{"compound": "rhombohedral LaBi2FeO6", "space_group": "R3", "system": "neutral iron antisite on the bismuth site (site 1 of 2), 30 atoms per supercell, pure elements as reference", "method": "DFT (PBEsol)", "remark": "doubtful", "energy of formation [eV]": 1.52}
{"compound": "orthorhombic TaWCN", "space_group": "Pmm2", "system": "phosphorus-for-carbon substitution, 1-in-8 replacement", "method": "DFT (PBEsol)", "remark": "doubtful: the average over energy may be far from the value at the Fermi level itself, and can even change the other way", "electronic density of states near the Fermi level (within about 0.4 eV) [states/eV per atom]": 0.099}
{"compound": "trigonal W2S3Te", "space_group": "P3m1", "system": "bromine-for-sulfur substitution (site 3 of 3), 1-in-12 replacement", "method": "DFT (LDA)", "remark": "doubtful: it includes the strain energy of another functional's geometry", "substitution energy E_sub [eV]": 1.61}
{"compound": "rhombohedral Mg2Zn5O7", "space_group": "R3m", "system": "neutral zinc vacancy (site 1 of 5), cell size N_atoms = 42", "method": "DFT (PBE)", "remark": "doubtful: the moment doesn't fit the electron count, so bands are partly filled on this k-mesh", "net spin magnetisation per cell [μB]": 1.795, "largest atomic spin magnetic moment [μB]": 0.340}
{"compound": "CoPtNi", "space_group": "I4mm", "system": "neutral Ni-on-Co antisite, 27-atom cell", "method": "DFT (PBEsol)", "average outward displacement of the defect's nearest neighbors [Å]": 0.015, "maximum change in position of a host atom [Å]": 0.046}
{"compound": "rhombohedral Al5P3As2", "space_group": "R3m", "method": "DFT (PBE)", "average volume per atom [Å3/atom]": 21.9}
{"compound": "trigonal Pb3C2Ge", "space_group": "P3m1", "method": "DFT (PBE)", "a [Å]": 3.980, "lattice parameter c [Å]": 10.30, "theoretical density [g cm⁻³]": 8.436, "average nearest-neighbor distance [Å]": 2.397, "shortest interatomic distance [Å]": 2.293}
{"compound": "HgZnS2O8", "space_group": "Pm", "method": "PBE+D3(BJ)", "conduction-band effective mass [m0]": 0.45}
{"compound": "orthorhombic manganese phosphide (MnP)", "space_group": "Pnma", "system": "(100)-oriented surface, 7.7 Å thick", "method": "DFT (PBEsol)", "electronic density of states near the Fermi level (within about 0.2 eV) [states/eV per atom]": 0.850, "spin polarisation of the electronic states near the Fermi level [%]": -6.95, "largest atomic spin magnetic moment [μB]": 2.108}
{"compound": "rhombohedral HfZrTiSe6", "space_group": "R3", "system": "2D sheet, 1-layer-thick film", "method": "PBE+D3(BJ)", "E_vac − E_VBM [eV]": 5.26}
{"compound": "siderite (iron carbonate)", "space_group": "R-3c", "method": "DFT (PBE)", "average volume per atom [Å3/atom]": 9.9, "expt.": "volume = 9.75 Å³/atom (diffraction)"}
{"compound": "Si2GeSn", "space_group": "P3m1", "system": "(11-20) surface, 4.1 Å film, hydrogen-capped", "method": "DFT (PBE)", "E_vac − E_VBM [eV]": 5.48}